Computed values

InAl$_3$As$_2$Sb$_2$ (space group R3m); r2SCAN; formation energy -0.38 eV per atom
SrO$_2$ (space group Cmcm); SevenNet-l3i5 (machine-learned potential); volume 17.6 Å³ per atom; vs experimental value: SrO2 (I4/mmm): volume 13.76 Å³/atom (diffraction)
SrCaNi$_2$Zn (space group Imm2); r2SCAN; formation energy -0.12 eV per atom
NbNi (space group P4/mmm), using the NbPt cell parameters; r2SCAN; magnetic moment 0.13 μB per atom
Ba$_2$Sr$_2$Ti$_2$Te$_3$Se$_5$ (space group P1); PBEsol; mean electronic relative permittivity 7.112; long-wavelength refractive index (mean over directions) 2.667
Lu$_2$Se$_3$ (space group R-3c); r2SCAN; computed smallest direct gap 2.637 eV
Pt$_{10}$InSn (space group C2/m); r2SCAN; volume 15.9 Å³ per atom
Sn$_4$SSe$_7$ (space group P3m1); r2SCAN+D3(BJ) (remark: without LO-TO splitting); highest zone-center phonon 316 cm⁻¹
NaSr$_2$AcTe$_2$Se$_2$ (space group P2/m), uniaxially strained by +3% along [010]; LAK; volume 35.4 Å³ per atom
Zn$_5$STe$_4$ (space group I-4); PBEsol; volume 25.9 Å³ per atom
BeCd$_3$S$_4$ (space group I-42m); PBEsol (remark: without LO-TO splitting); highest zone-center phonon 505 cm⁻¹
In3AlAs2Sb2 (space group Pmm2); GW (G0W0@r2SCAN); computed band gap 0.52 eV